{"formula": "Sn2GeSiC2N8", "sg": "No. 6", "xc": "DFT-LDA", "theoretical VBM–CBM gap [eV]": 1.09}
{"formula": "Zr6CN5", "sg": "No. 12", "xc": "DFT (PBEsol)", "cell volume per atom [Å³ per atom]": 12.0}
{"formula": "TaWTe4", "sg": "P-6m2", "case": "neutral Te vacancy (next to 3 W), 24-atom cell, from the pure elements", "xc": "PET-OMAD-S (machine-learned potential)", "remark": "doubtful: it includes the strain energy of another functional's geometry", "energy of formation [eV]": 3.40}
{"formula": "FeNiAs4", "sg": "No. 166", "case": "Ru incorporated on the Fe sublattice (RuFe), 1 out of 4", "xc": "LAK", "DOS within ~0.4 eV of EF [states/eV per atom]": 0.508}
{"formula": "corundum-type In2O3", "case": "(0001)-oriented surface, 9.7 Å thin film", "xc": "PW91", "electron affinity (EA) [eV]": 5.11, "measured": "In2O3 (Ia-3): electron affinity 4.5 eV"}
{"formula": "GaAl", "sg": "No. 39", "case": "(100)-oriented surface, 18.3 Å thin film", "xc": "DFT (PBE)", "average nearest-neighbour interatomic distance [Å]": 2.554, "distance between the top and bottom atomic planes of the slab [Å]": 16.21, "shortest interatomic contact [Å]": 2.542}
{"formula": "TaTiCN", "sg": "No. 123", "case": "neutral Ta vacancy defect (VTa), supercell of 32 atoms", "xc": "r2SCAN meta-GGA", "DOS within ~0.4 eV of EF [states/eV per atom]": 0.334}
{"formula": "WSSe", "sg": "No. 8", "xc": "HSE06@PBE", "theoretical VBM–CBM gap [eV]": 1.33, "measured": "WSSe (P3m1): optical gap 1.9 eV (film, 1 layer, 0 K, photoluminescence)"}
{"formula": "CuO", "sg": "No. 131", "case": "(101)-oriented surface, 10.1 Å thin film", "xc": "DFT (PBEsol)", "surface energy σ [J m⁻²]": 0.77}
{"formula": "Al2PAs", "sg": "No. 160", "case": "(11-20)-oriented surface, 3.9 Å thin film", "xc": "HSE03", "electron affinity (EA) [eV]": 3.58}
{"formula": "CuPt-ordered In2PAs", "sg": "No. 160", "case": "Pb incorporated on the In sublattice (PbIn) (next to 1 As and 3 P), 1 out of 14", "xc": "DFT (PBEsol)", "remark": "doubtful", "M_tot per cell [μB]": 0.231, "largest atomic spin magnetic moment [μB]": 0.020}
{"formula": "Hf2TiSiO8", "sg": "No. 119", "xc": "DFT (PBE)", "cell volume per atom [Å³ per atom]": 11.7}
{"formula": "Zn3S2Se", "sg": "No. 4", "xc": "DFT (PBEsol)", "lattice parameter a [Å]": 5.455, "lattice parameter b [Å]": 5.453, "lattice parameter c [Å]": 8.610}
{"formula": "InGa7Se5S3", "case": "nanosheet", "xc": "HSE03", "theoretical VBM–CBM gap [eV]": 2.44}
{"formula": "SrCa4S5", "sg": "No. 166", "case": "Cl incorporated on the S sublattice (ClS) (site 2 of 3), 1 out of 15", "xc": "r2SCAN meta-GGA", "lattice parameter a [Å]": 4.078, "lattice parameter c [Å]": 49.98, "mean dopant-site bond length (CN = 6) [Å]": 2.980, "atomic volume change ΔΩ/Ω0 [%]": -0.248}
{"formula": "SrPd3Pt2", "sg": "No. 65", "xc": "MACE-MPA-0 (machine-learned potential)", "S-wave velocity of the polycrystalline material [km s⁻¹]": 2.077, "elastic Debye temperature θD [K]": 258.6}
{"formula": "tetragonal WSi2", "case": "As incorporated on the Si sublattice (AsSi), 10% As doping", "xc": "DFT (PBE)", "DOS within ~0.4 eV of EF [states/eV per atom]": 0.206}
{"formula": "MnCo3", "sg": "No. 123", "case": "(110)-oriented surface, 7.9 Å thin film", "xc": "DFT (PBEsol)", "DOS within ~0.2 eV of EF [states/eV per atom]": 1.188, "spin polarization near the Fermi level [%]": -34.88, "largest atomic spin magnetic moment [μB]": 3.441}
{"formula": "CoCu2", "sg": "No. 139", "case": "(001)-oriented surface, 11.2 Å thin film", "xc": "DFT (PBE)", "average nearest-neighbour interatomic distance [Å]": 2.493, "distance between the top and bottom atomic planes of the slab [Å]": 9.239, "shortest interatomic contact [Å]": 2.493}
{"formula": "MoSeTe", "sg": "No. 31", "case": "nanosheet, 1 layer thick", "xc": "HSEsol", "theoretical minimum direct band gap [eV]": 0.517}
{"formula": "In6Sb3PAs2", "sg": "No. 156", "xc": "PET-OMAD-S+D3(BJ) (machine-learned potential)", "cell volume per atom [Å³ per atom]": 29.8}
{"formula": "Ge7Si", "sg": "No. 156", "case": "P incorporated on the Si sublattice (PSi), 1 out of 4", "xc": "DFT-LDA", "remark": "doubtful", "M_tot per cell [μB]": 0.000, "largest atomic spin magnetic moment [μB]": 0.000}
{"formula": "ZnSe", "case": "(110)-oriented surface, 8.1 Å thin film", "xc": "HSE06@PBE", "electron affinity (EA) [eV]": 3.67, "measured": "electron affinity 4.12 eV ((110) face, photoemission ionisation energy minus band gap)"}
{"formula": "Ir", "xc": "DFT (PBE)", "lattice parameter a [Å]": 3.872, "measured": "a = 3.839 Å (293 K)"}